DFT results

tetragonal InTe (110) surface / RPBE / ionization potential 4.28 eV
Tl3Cu3Ta2S8 (100) surface [C2] / r2SCAN meta-GGA / ionization potential 5.77 eV
anatase TiO2 (101) surface / r2SCAN+rVV10 / ionization potential 7.75 eV [experimental value: ionisation energy = 8.07 eV ((101) face, photoelectron spectroscopy)]
Ba2Cu2S3 (310) surface [C2/m] / r2SCAN meta-GGA / ionization potential 3.48 eV